Task: estimate the DFT-HSE06 result for trigonal Ge₄MgSb₁₅Te₂₈ (space group #156).
Answer: calculated largest spacing between adjacent energy levels near the Fermi level 0.566 eV and calculated gap between the highest occupied and lowest unoccupied levels 0.000 eV

Task: estimate the DFT-PBEsol result for Sc2PtSn (space group P4/mmm).
Answer: B0 97 GPa

Q: What does DFT-r2SCAN give for trigonal CaPdSeO₆ (11-20) (space group #149) (5.0 Å thick film)?
A: The calculated minimum direct band gap is 0.947 eV.

Task: estimate the DFT-PBEsol result for tetragonal W₈Mo (1 1 0) (space group #139) (13.4 Å thick film).
Answer: work function φ 4.92 eV

Q: What does PET-OMat-S (machine-learned potential) give for MgCdZn2Te4 (space group R3m)?
A: The wavenumber of the lowest-lying optical phonon at the Brillouin zone centre (negative if imaginary) is 26.61 cm-1.

Task: estimate the PBEsol+SOC result for tetragonal NbMo₂CrN₂ (space group #99).
Answer: density of states within about 0.4 eV of the Fermi energy 0.517 states/eV per atom, largest atomic spin magnetic moment 1.994 Bohr magnetons and maximum absolute site-resolved orbital moment m_orb 0.042 Bohr magnetons

Task: estimate the DFT-PBEsol result for Al substituting for Zn (site 2 of 4) in MgHgZn4Te6 (space group P3m1) (25% Al).
Answer: calculated gap between the highest occupied and lowest unoccupied levels 0.000 eV

Task: estimate the DFT-PBEsol result for a neutral Va_Ni center (next to 12 Al) in monoclinic Ni₃Al₈ (space group #12) (supercell of 33 atoms).
Answer: density of states within about 0.4 eV of the Fermi energy 0.468 states/eV per atom

Q: What does r2SCAN+SOC give for Re substituting for Ti in Ti3Pt (space group Pm-3n) (1 in 24) (remark: doubtful: it includes the strain energy of another functional's geometry)?
A: The ΔE_sub is -0.21 eV.

Q: What does DFT (LDA) give for P substituting for S (next to 3 La and 3 Y) in La5Y3S8 (space group R-3m) (12.5% P)?
A: The calculated largest spacing between adjacent energy levels near the Fermi level is 0.365 eV and the calculated gap between the highest occupied and lowest unoccupied levels is 0.000 eV.

Task: estimate the DFT-HSE06 result for orthorhombic La₂WN₄ (0 1 0) (space group #70) (10.6 Å thick film).
Answer: mean nearest-neighbour (NN) spacing 2.010 Å, slab thickness between the outermost nuclei 9.842 Å and shortest interatomic contact 1.844 Å

Task: estimate the MS-B86bl result for a Cs_Ba center in cubic Ba₄Sb₃ (space group #220) (sublattice concentration 1/16).
Answer: density of states within about 0.4 eV of the Fermi energy 1.009 states/eV per atom

Q: What does DFT-PBEsol give for monoclinic Mg₃Hf₂TiN₆ (1 0 0) (space group #12) (13.2 Å thick film)?
A: The surface energy γ is 1.21 J m⁻².

Task: estimate the DFT-PBEsol result for a Pt_Ge center in hexagonal-diamond germanium (sublattice concentration 1/36).
Answer: ΔE_sub 0.25 eV

Task: estimate the MGGAC result for rhombohedral Sc₄Pd₂Ag (0001) (space group #166) (22.2 Å thick film).
Answer: calculated E_gap 0.00 eV

Q: What does DFT-PBEsol give for double perovskite Y₂CoMnO₆?
A: The volume per atom is 10.6 Å³ per atom.

Q: What does DFT-r2SCAN give for trigonal CaIr₂O₆ (11-20) (space group #162) (7.9 Å thick film)?
A: The largest atomic spin magnetic moment is 0.625 Bohr magnetons.

Task: estimate the PBEsol+DMFT result for orthorhombic MgCu₃O₄ (space group #65).
Answer: calculated E_gap 3.20 eV

Q: What does DFT-HSE06 give for a Hf_Zn center in hexagonal zinc telluride (space group #186) (sublattice concentration 1/18)?
A: The calculated largest spacing between adjacent energy levels near the Fermi level is 1.567 eV, the calculated gap between the highest occupied and lowest unoccupied levels is 0.430 eV, the total spin moment ms of the cell is 2 Bohr magnetons and the largest atomic spin magnetic moment is 1.100 Bohr magnetons.
As measured, ZnTe (P63mc) has a band gap of 2.3 eV (nanostructure, micro-photoluminescence of single nanowires at room temperature).

Q: What does vdW-DF3-opt2 give for tetragonal Ba₃SrCa₂ (1 1 0) (space group #123) (13.2 Å thick film)?
A: The calculated E_gap is 0.00 eV.

Task: estimate the SOGGA result for tetragonal Ra₂MgF₆ (space group #139).
Answer: calculated minimum direct band gap 6.242 eV

Task: estimate the r2SCAN+D3(BJ) result for a free-standing 2D crystal of trigonal HfTi₂Se₆ (space group #162) (2 monolayers).
Answer: conduction band minimum below the vacuum level 5.42 eV

Q: What does OFR2 give for tetragonal Y₂GaSi₂ (space group #127)?
A: The density of states within about 0.4 eV of the Fermi energy is 0.365 states/eV per atom.

Q: What does DFT-PBEsol give for hexagonal Y₄SnC₂Bi (11-20) (space group #187) (7.2 Å thick film)?
A: The surface energy γ is 1.18 J m⁻².